Simulation summary

## Ge6O [P-31m]
rev-vdW-DF2 results
V/N: 17.8 Å³ per atom

## NaCl
DFT-r2SCAN results
V/N: 21.9 Å³ per atom
experiment: volume = 22.19 Å³/atom (diffraction)

## ZrTiO4 [P2/c], -1% biaxial strain in the (010) plane
DFT-PBE results
V/N: 13.0 Å³ per atom

## monoclinic ZrTiH₂ [#6], (001) plane strained biaxially by +0.75%
PET-MAD-S 1.6 (machine-learned potential) results
V/N: 11.6 Å³ per atom